Calculated properties

Formula	Symmetry	Case	Functional	Theoretical smallest direct gap [eV]	experimental value
CaCl2-type calcium dibromide	Pnnm	-	DFT (PBEsol)	4.507	-
trigonal La2YLuO6	P3m1	-	WC	3.526	-
Cd3Zn3STe5	Cm	-	HSE06@PBE	1.450	-
Bi2Te2Se	-	sheet, +2.4% biaxial strain in its plane	PBE0@PBE	2.135	-
rhombohedral InGa3O6	R3	+1% (0001) biaxial strain	HSE06@PBE	4.054	In0.5Ga1.5O3 (alloy, monoclinic beta-Ga2O3 type (dominant), C2/m): band gap = 4.55 eV (film)
monoclinic Pb2TeO5	C2/c	-	HSE06@PBE	3.499	-
ZnO	F-43m	-	DFT (PBEsol)	0.553	band gap = 3.27 eV (zinc blende)
tetragonal PbAl2TiO6	P4/mmm	using the PbAl2HfO6 cell parameters	DFT (PBEsol)	0.979	-
monoclinic GaAl2BN4	Pm	-	revPBE+D3(BJ)	3.213	-
In3Ga5Se8	-	2D sheet, +1% in-plane biaxial strain	DFT (PBE)	1.391	-
orthorhombic Al4P3Sb	Amm2	-	WC	0.443	-
rhombohedral GaAl5N6	R3	-	HSE06@PBE	4.917	-